Calculated properties

As measured, unstrained SrSnO3 (Pnma) has a volume of 13.13 Å³/atom (diffraction). At the PBEsol+D3 level, SrSnO3 (Cmcm) (+0.8% uniaxial strain along [100]) shows a cell volume per atom of 13.3 Å3/atom.
According to HSE06 hybrid DFT, Ir2Rh2Cu (Cm) has a cell volume per atom of 13.4 Å3/atom.
At the SevenNet-l3i5 (machine-learned potential) level, orthorhombic TiCsKRbOF₅ (Imm2) shows a cell volume per atom of 21.7 Å3/atom.
According to r2SCAN meta-GGA, trigonal PbGe₂Si₅ (P3m1) has a cell volume per atom of 22.8 Å3/atom.
At the r²SCAN-L level, WMoO4 (Cmmm) (-1.5% uniaxial strain along [001]) shows a cell volume per atom of 11.0 Å3/atom.
At the PET-OMat-S (machine-learned potential) level, monoclinic Mn₈C₃N (C2/m) shows a cell volume per atom of 9.7 Å3/atom.
According to SCAN+rVV10, monoclinic CdSbI (P2₁/m) has a cell volume per atom of 38.5 Å3/atom.
According to DFT-LDA, orthorhombic Ir₃Mg (Imm2) (under 12 GPa pressure) has a cell volume per atom of 13.5 Å3/atom.
Measurements on TiSrO3 (Pm-3m) find a volume of 11.85 Å³/atom (diffraction). At the MS-B86bl level, rhombohedral TiSrO₃ (R3̄) shows a cell volume per atom of 13.7 Å3/atom.
At the GGA-PBEsol level, triclinic V₂CuO₆ (P1̄) shows a cell volume per atom of 12.7 Å3/atom.
According to r²SCAN+D3(BJ), trigonal Sn₂S₃Te (P3̄m1) has a cell volume per atom of 25.7 Å3/atom.
According to OFR2, L12 AlNi₃ has a cell volume per atom of 10.9 Å3/atom.
According to r2SCAN meta-GGA, monoclinic Al₆Cu (C2/m) has a cell volume per atom of 15.2 Å3/atom.
According to HSE06 hybrid DFT, ZrFeRhGa (F-43m) (-0.75% biaxial strain in the (001) plane) has a cell volume per atom of 14.4 Å3/atom.
According to GGA-PBEsol, rhombohedral Sc₂CuO (R3m) ((0001) biaxial strain, ε = +1.5%) has a cell volume per atom of 14.4 Å3/atom.
According to SevenNet-l3i5 (machine-learned potential), orthorhombic Cu₂SiS₃ (Cmc2₁) ((001) biaxial strain, ε = -2%) has a cell volume per atom of 17.3 Å3/atom.
At the GGA-PBEsol level, monoclinic FeCo₂ (C2/c) shows a cell volume per atom of 10.7 Å3/atom.
At the GGA-PBEsol level, Zr3TiSe8 (Cm) shows a cell volume per atom of 21.9 Å3/atom.
According to AM05, monoclinic PbBaS₂ (Pm) has a cell volume per atom of 30.0 Å3/atom.
According to rev-vdW-DF2, TaZnSi2 (P4/mmm) has a cell volume per atom of 14.9 Å3/atom.
At the GGA-PBEsol level, tetragonal Ga₃NP₂ (I4̄m2) ([001] axis strained uniaxially by -1%) shows a cell volume per atom of 16.8 Å3/atom.
At the GGA-PBEsol level, rhombohedral Zn₃RuLa₂ (R3̄m) shows a cell volume per atom of 19.1 Å3/atom.
At the r2SCAN meta-GGA level, hexagonal ZnSc₂C (P6₃/mmc) shows a cell volume per atom of 17.3 Å3/atom.
At the r2SCAN meta-GGA level, trigonal VHf₃Ta₂C₃ (P3m1) shows a cell volume per atom of 14.5 Å3/atom.
According to rev-vdW-DF2, monoclinic Co₂SbAsS₂ (P2₁) has a cell volume per atom of 15.4 Å3/atom.
According to PBEsol+D3(BJ), Cs5AgCl4 (I4/mmm) (+0.8% uniaxial strain along [001]) has a cell volume per atom of 40.4 Å3/atom.
At the GGA-PBEsol level, tetragonal CaMg₂NBi (P4/mmm) shows a cell volume per atom of 18.9 Å3/atom.
At the r²SCAN+rVV10 level, monoclinic InAgCu (Cc) shows a cell volume per atom of 16.9 Å3/atom.
At the r²SCAN+SOC level, MgYSiGe2 (P3m1) shows a cell volume per atom of 21.4 Å3/atom.
According to WC, Ag2CuIn (F-43m) has a cell volume per atom of 16.7 Å3/atom.
At the HSEsol level, orthorhombic Zn₂InBaGe (Imm2) shows a cell volume per atom of 22.8 Å3/atom.
At the r²SCAN+D3(BJ) level, rhombohedral GaY₂Lu₂N₅ (R3̄m) shows a cell volume per atom of 12.9 Å3/atom.